Within MACE-MPA-0 (machine-learned potential), Y3LiS3Te2 (#189) is found to have a formation enthalpy of -1.35 eV/atom.
Within DFT (PBE), ordered Si0.25Ge0.75O2 (#115) is found to have a formation enthalpy of -1.81 eV/atom.
Within PET-OMat-S+D3(BJ) (machine-learned potential), SnSSe (#11) is found to have a formation enthalpy of -0.46 eV/atom.
Within DFT-LDA, CoFe3B2 (#42) is found to have a formation enthalpy of -0.40 eV/atom.
Within DFT-LDA, NbTaLi2O6 (#148) (remark: doubtful: it includes the strain energy of another functional's geometry) is found to have a formation enthalpy of -2.93 eV/atom.
AuInSn2 (P-6m2) was studied in DFT (PBEsol), where its formation enthalpy equals -0.07 eV/atom.
CsH2PO4 (P21/m) was studied in DFT (PBEsol) (remark: doubtful: it includes the strain energy of another functional's geometry), where its formation enthalpy equals -1.93 eV/atom. When it is measured, the formation enthalpy is -374 kcal/mol, or -2.027 eV/atom (298 K).
ordered PdTe0.5S1.5 (#7) was studied in PET-MAD-S 1.6 (machine-learned potential) (remark: doubtful: it relaxed to a cell whose proportions differ from the given one's by over 8%), where its formation enthalpy equals -0.33 eV/atom.
PbGeTi2O6 (I4mm) was studied in MACE-MPA-0 (machine-learned potential), where its formation enthalpy equals -2.43 eV/atom.
Within PET-OMat-S (machine-learned potential), TaVTe5Se3 (P1) is found to have a formation enthalpy of -0.32 eV/atom.
ordered Ta0.5Nb0.5 (#129) was studied in SCAN (remark: doubtful: it includes the strain energy of another functional's geometry), where its formation enthalpy equals 0.01 eV/atom.
ScGe2SbTe5 (#156) was studied in r2SCAN+rVV10, where its formation enthalpy equals -0.44 eV/atom.
Within DFT (PBEsol), ZrGeSi4O12 (#21) is found to have a formation enthalpy of -2.68 eV/atom.
Within SevenNet-l3i5 (machine-learned potential), Ni2Co4Rh (#160) is found to have a formation enthalpy of 0.03 eV/atom.
Within r2SCAN+D3(BJ), Au2BrCl (I-4m2) (remark: doubtful: it includes the strain energy of another functional's geometry) is found to have a formation enthalpy of -0.26 eV/atom.
low quartz (silicon dioxide) was studied in r2SCAN+D4 (remark: doubtful: it includes the strain energy of another functional's geometry), where its formation enthalpy equals -3.09 eV/atom. When it is measured, the formation enthalpy is -910.7 kJ/mol (alpha quartz, single crystal, 298.15 K).
Within r2SCAN meta-GGA, MoTiZrN3 (#6) is found to have a formation enthalpy of -1.43 eV/atom.
TaInS2Se2 (#14) was studied in SevenNet-0 (machine-learned potential), where its formation enthalpy equals -0.52 eV/atom.
cubic strontium dichloride was studied in PET-OMat-S (machine-learned potential), where its formation enthalpy equals -2.68 eV/atom. Measurements on it find a formation enthalpy of -828.85 kJ/mol (alpha, single crystal, 298.15 K, solution calorimetry).
Within DFT-LDA, GaInAl2Te4 (#23) (remark: doubtful: it includes the strain energy of another functional's geometry) is found to have a formation enthalpy of -0.21 eV/atom.
Within DFT-LDA, ZrGe2Si3N8 (#6) is found to have a formation enthalpy of -1.10 eV/atom.
A nanosheet of Pt2TiS2Se4 was studied in DFT (PBE), where its formation enthalpy equals -0.64 eV/atom.
Within r2SCAN meta-GGA, ordered PdSi0.5Ge0.5 (#26) is found to have a formation enthalpy of -0.45 eV/atom.
Within DFT (PBE), ordered Al0.75Ga0.25As (#221) is found to have a formation enthalpy of -0.16 eV/atom.
In3AlSc2N6 (#12) was studied in PET-MAD-S 1.6 (machine-learned potential), where its formation enthalpy equals -0.88 eV/atom.
Within DFT (PBEsol), tetragonal sodium tantalum oxide (#127) (remark: doubtful: it includes the strain energy of another functional's geometry) is found to have a formation enthalpy of -2.67 eV/atom. As measured, NaTaO3 (orthorhombic perovskite, Pnma) has a formation enthalpy of -1378 kJ/mol (powder, 298 K, oxide melt solution calorimetry with thermochemical cycle).
SnTiS4 (#74) was studied in PET-OMat-S+D3(BJ) (machine-learned potential), where its formation enthalpy equals -0.91 eV/atom.
Within r2SCAN meta-GGA, InGa5P5As (P3m1) is found to have a formation enthalpy of -0.46 eV/atom.
IrMoO5 (Amm2) was studied in DFT (PBE), where its formation enthalpy equals -1.29 eV/atom.
Within PBEsol+D3, orthorhombic cesium lead tribromide (#62) is found to have a formation enthalpy of -1.69 eV/atom.
Within PBEsol+D3, Ge3Sn2SiN8 (#6) is found to have a formation enthalpy of -0.28 eV/atom.
Within DFT (PBE), ZnMg2Ba3B3O9F3 (#146) is found to have a formation enthalpy of -2.82 eV/atom.